crystal, symmetry, system, functional, remark, V/N [Å3/atom], measured
Ge2BiSbTe5, "R3m, #160", -, LDA, -, 29.4, -
TiYSc2O6, "R32, #155", -, MACE-MPA-0 (machine-learned potential), -, 12.2, -
Ta3W4Ag, "Pm, #6", -0.5% uniaxial deformation along [010], GGA-PBE, -, 17.0, -
Sn2SSe, "Amm2, #38", -, LDA, -, 24.2, -
Mn4Te3Se, R-3m, -0.75% uniaxial strain along [0001], GGA-PBEsol, -, 21.6, -
Al2PSb, "P-4m2, #115", -, SevenNet-0 (machine-learned potential), -, 24.8, -
hafnium(IV) telluride, "P-3m1, #164", -, LDA, -, 27.4, -
Pd3PtGe2V2, "Pm, #6", -, GGA-PBEsol, -, 14.3, -
Cd4ZnO5, "I4/mmm, #139", -, LDA, -, 12.2, -
inverse perovskite Ba3PbO, Pm-3m, -, GGA-PBEsol, -, 32.4, volume = 32.54 Å³/atom (diffraction)
Zn2Ga2O5, "P63/mmc, #194", -, SevenNet-0 (machine-learned potential), -, 11.4, -
Ca4ZnO5, "I4/mmm, #139", -1.5% uniaxial deformation along [001], rigid-ion Morse (force field), -, 12.8, -
rock-salt tantalum(IV) carbide, -, under an applied pressure of 10 GPa, GGA-PBEsol, -, 10.7, TaC (Fm-3m) at ambient pressure: volume = 11.04 Å³/atom (diffraction)
Ge2Si5C5, Cm, at 4 GPa, r²SCAN, "doubtful: the cells may differ in a second way, such as a distortion that only some of them made, so their differences needn't come from the stated change", 12.7, -
K3Ru2OBr10, "I4/mmm, #139", -, GGA-PBE, -, 31.8, -
InTaS2Se2, "Pm, #6", -0.5% equibiaxial strain in (100), LDA, -, 22.2, -